Simulation summary

Crystal; Space group; System; Theory; Remark; Result; observed
orthorhombic Mn-Fe-Co compound Mn2FeCo; Pmm2; -1% uniaxial strain along [001]; PBE; doubtful; "cell parameter a 2.477 Å; unit-cell parameter b 3.930 Å; c 4.260 Å; theoretical density 8.997 g/cm^3; mean nearest-neighbour (NN) spacing 2.420 Å; minimum distance from Mn to its nearest neighbors 2.418 Å"; -
cubic Zr5SiN8; F-43m; -; PET-OMat-S (machine-learned potential); -; bulk modulus 206 GPa; -
B2 AlRu; Pm-3m; -; rSCAN; -; ΔH_f -0.71 eV per atom; formation enthalpy -120 kJ/mol, or -0.64 eV/atom
GaBAsSb; Immm; -; PW91; -; volume 19.6 Å³ per atom; -
orthorhombic chromium gallium aluminum boride Cr4GaAlB4; Cmmm; -; MACE-MPA-0 (machine-learned potential); -; volume 9.5 Å³ per atom; -
TiMoN; C2; -; r2SCAN; -; volume 12.0 Å³ per atom; -
wurtzite indium nitride; -; +2.4% biaxial strain in the (0001) plane; GFN1-xTB (tight binding); without LO-TO splitting; ω_max(Γ) 417 cm⁻¹; InN (F-43m): highest zone-centre phonon 457 cm⁻¹ (film, Raman scattering)
Li4NbFe3O8; C2/m; -; PBE+U; -; ΔH_f -2.18 eV per atom; -
orthorhombic calcium aluminum hafnium oxide CaAl2HfO6; Imm2; at 9 GPa; HSE06@PBE; -; theoretical smallest valence-to-conduction band gap at the same k-point 6.065 eV; -
monoclinic Ga2AlBN4; Pm; -3% biaxial strain in the (001) plane; HSE06@PBE; -; theoretical electronic band gap 3.34 eV; -
orthorhombic barium nickel fluoride; Cmc21; -; PBEsol; -; volume 14.3 Å³ per atom; volume 14.59 Å³/atom (296 K, diffraction)
rhombohedral magnesium cadmium zinc oxide Mg2CdZn3O6; R3; -; PBE; -; theoretical electronic band gap 1.30 eV; -